Simulation summary

1. Ag2O3Te (P21/c, monoclinic), compare: mixture: LDA V_LDA 13.98 Å3/atom, formation energy in the local density approximation -0.690 eV/atom [experiment: volume = 15.13 Å³/atom (diffraction)]
2. BrNTa (Pmmn, orthorhombic), compare: mixture: LDA V_LDA 18.27 Å3/atom, formation energy in the local density approximation -1.194 eV/atom
3. AlNa2Si (P4/nmm, tetragonal), compare: mixture: LDA V_LDA 23.35 Å3/atom, formation energy in the local density approximation -0.060 eV/atom
4. Zr2CuSb3 (P-4m2), compare: mixture: LDA V_LDA 20.90 Å3/atom, formation energy in the local density approximation -0.522 eV/atom [experiment: volume = 22.51 Å³/atom (diffraction)]